Calculated properties

- MnMgGe (Pnma, #62): r2SCAN maximum magnetic moment on an individual atom 4.08 μ_B, net magnetization 0.00 T, FM stabilisation energy against the most favourable competing order -194.6 meV per magnetic atom [measured: MnMgGe (P4/nmm): ordered moment = 2.9 μB (powder, for Mn, 2 K, neutron diffraction)]
- Al2GaN3 (P6_3mc, #186): HSE06 calculated minimum direct energy gap 4.59 eV, calculated SOC-corrected band gap 4.58 eV, density ρ 4.28 g/cc, formation energy with respect to competing phases 7 meV atom⁻¹ [measured: Al2GaN3 (alloy, P63mc): band gap = 4.87 eV (film, optical transmittance and reflectance)]